Simulation summary

Al2Ge2O7 [P-31m, #162] was studied in DFT-HSE06, where its theoretical lowest direct bandgap equals 5.85 eV and its theoretical energy gap including spin-orbit interaction equals 5.82 eV.
YTOS (Y2Ti2O5S2) [I4/mmm, #139] was studied in DFT-r2SCAN, where its hole polaron level depth (ε_pol − E_VBM) equals 0.56 eV and its hole self-trapping energy equals 0.02 eV.
L12 Ag3Au [Pm-3m] was studied in DFT-r2SCAN, where its mean atomic volume equals 17 Å^3/atom.
zircon-type scandium vanadate [I4_1/amd, #141] was studied in r2SCAN, of the electrons alone, at long wavelengths, where its birefringence equals 0.188 and its RI equals 2.160.
Experimentally, GeO2 (P42/mnm) has a volume of 9.20 Å³/atom (diffraction). germania (GeO2) [Ibam, #72] was studied in DFT-r2SCAN, where its mean atomic volume equals 15 Å^3/atom.
A (311)-oriented surface of WMo3 [Fm-3m, #225] was studied in DFT-r2SCAN, where its surface formation energy equals 3.5 J m-2.
Within DFT-PBEsol, TbTi4N6 [Cmcm] is found to have a mean atomic volume of 10 Å^3/atom.
A (311)-oriented surface of BaPt4GaGe [Cmmm, #65] was studied in r2SCAN+rVV10, where its electron work function equals 3.3 eV.
BaTb2PdO5 [P4/mbm, #127] was studied in DFT-r2SCAN (remark: 4f moments left out), where its magnetic moment equals 0.0 μB per atom.
Within DFT-HSE06, CsRbSe [P4/nmm, #129] is found to have a theoretical E_g of 2.8 eV.
Sc48C24N [P-31m] (no spin) was studied in DFT-r2SCAN, where its theoretical E_g equals 0.0 eV.
Within DFT-r2SCAN, Be2Ge2AsP3 [C2, #5] is found to have a bulk modulus of 87 GPa.
Zn2GeSiP4 [I-4, #82] was studied in r2SCAN+rVV10, where its magnetic moment equals 0.0 μB per atom.
CaPd3V4O12 [Im-3] was studied in DFT-r2SCAN, where its largest atomic magnetic moment equals 0.88 μ_B, its net magnetization equals 0.23 T, its magnitude of the spin polarization at the Fermi level equals 100 % and its magnetic energy difference ΔE = E_other − E_FM (lowest-energy other order) equals 57 meV per magnetic atom.
PrAsO4 [I41/a] was studied in the free ion's multiplets, where its 300 K effective moment of the f-block ion in the free-ion limit equals 3.6 μ_B.
A (101)-oriented surface of HfTiRe [Imma, #74] was studied in DFT-r2SCAN, where its surface formation energy equals 2.7 J m-2.
Within DFT-r2SCAN, a neutral Cd vacancy in Cd2SiO4 [Fddd] is found to have a change in total cell magnetization due to one vacancy of 1.98 μ_B.
Within r2SCAN+rVV10, Th5GeSb4 [I4/m, #87] is found to have a mean atomic volume of 31 Å^3/atom.
Within DFT-r2SCAN, mullite-type Bi2Al4O9 is found to have a hole self-trapping energy of 0.55 eV and a hole polaron level depth (ε_pol − E_VBM) of 1.73 eV.
Within DFT-r2SCAN, MgPdTe [Pnma] is found to have a mass per unit volume of 6.67 g cm⁻³, an E_hull (compound itself excluded from the hull) of 107 meV per atom and a crystal binding energy relative to isolated atoms of 3.37 eV/atom.
Within DFT-r2SCAN, Li2ZnSnTe4 [I-42m, #121] is found to have a formation energy per atom of -0.7 eV/atom.
Within DFT-r2SCAN, a (100)-oriented surface of V6MnGa [Pm-3, #200] is found to have a surface formation energy of 2.5 J m-2.
Within r2SCAN+U, dysprosium cobaltite (DyCoO3) [Pnma, #62] (remark: 4f moments left out) is found to have a magnetic moment of 0.0 μB per atom.
K3SeI [Pnma, #62] was studied in r2SCAN+rVV10, where its mass per unit volume equals 2.50 g cm⁻³, its E_hull (compound itself excluded from the hull) equals 71 meV per atom and its crystal binding energy relative to isolated atoms equals 2.77 eV/atom.
Within r2SCAN+rVV10, Ce2CdSb4 [P-4m2, #115] is found to have a mass per unit volume of 7.17 g cm⁻³, an E_hull (compound itself excluded from the hull) of 2 meV per atom, a crystal binding energy relative to isolated atoms of 3.88 eV/atom and a DOS at E_F of 0.54 per eV per atom.
Bi4O4S3 [Amm2, #38] was studied in DFT-HSE06, where its theoretical E_g equals 2.0 eV.
Within DFT-r2SCAN, ScWB3 [Cmcm, #63] is found to have a shear modulus of 235 GPa and a tensile modulus of 543 GPa.
Within r2SCAN+rVV10, BiTeS [C2/m, #12] is found to have a lowest energy change on exchanging the positions of two dissimilar atoms of 1.50 eV.
A neutral O vacancy (V_O) in In3AlO6 [R-3, #148] was studied in DFT-r2SCAN, where its change in total cell magnetization due to one vacancy equals 0.00 μ_B.
Within DFT-r2SCAN, Hf4Fe4Ge7 [I4/mmm, #139] is found to have a magnetic moment of 0.0 μB per atom.
Within rev-vdW-DF2, Bi2SbTe3 [P-3m1, #164] is found to have a magnetic moment of 0.0 μB per atom.
Within r2SCAN+U, with faces that a learned potential relaxed and DFT didn't, FeAlTiO5 [Cmc2_1, #36] is found to have an energy of formation of a 5 nm nanocrystal based on surface slabs optimised with an ML potential instead of DFT of -2.686 eV/atom.